rhombohedral Te<sub>2</sub>As<sub>2</sub>S (R-3m) | rev-vdW-DF2 | calculated smallest direct gap 0.492 eV
AgAlS2 (P63/mmc) | HSE06 | calculated smallest direct gap 2.886 eV [experimental value: AgAlS2 (I-42d): band gap 3.13 eV (single crystal, room-temperature gap)]
orthorhombic SnSTe (I2<sub>1</sub>2<sub>1</sub>2<sub>1</sub>), [100] axis strained uniaxially by -2% | DD-RSH-CAM+SOC | calculated smallest direct gap 2.137 eV
rhombohedral HgZn<sub>5</sub>S<sub>4</sub>Te<sub>2</sub> (R3), [11-20]–[0001] shear strain: +3% | r²SCAN | calculated smallest direct gap 0.970 eV
orthorhombic LiHS (Ama2) | HSE06 | calculated smallest direct gap 4.669 eV
monoclinic K<sub>3</sub>GaP<sub>2</sub>O<sub>8</sub> (C2/m) | PBEsol | calculated smallest direct gap 4.555 eV
Mg2PbZnSe4 (I-42m), on the lattice of Mg2HgZnSe4 | HSE06 | calculated smallest direct gap 2.684 eV
Ca2HgZnTe4 (R3m) | DD-r²SCANH | calculated smallest direct gap 1.677 eV
monoclinic Ag<sub>2</sub>CO<sub>3</sub> (P2<sub>1</sub>/m), P = 2.5 GPa | PBEsol | calculated smallest direct gap 1.175 eV
orthorhombic ordered ZnS<sub>0.4</sub>Se<sub>0.6</sub> (Imm2) | PBEsol+D3 | calculated smallest direct gap 1.738 eV [experimental value: ZnS0.4Se0.6 (alloy, F-43m): band gap 2.83 eV (film, optical transmittance)]
monoclinic CaMoO<sub>4</sub> (P2/c) | AM05 | calculated smallest direct gap 2.948 eV [experimental value: CaMoO4 (tetragonal scheelite, I41/a): band gap 4.5 eV (single crystal, optical absorption)]
monoclinic Rb<sub>2</sub>TlInBr<sub>4</sub> (P2/m), with the lattice vectors of K<sub>2</sub>TlInBr<sub>4</sub> | HSE06 | calculated smallest direct gap 3.464 eV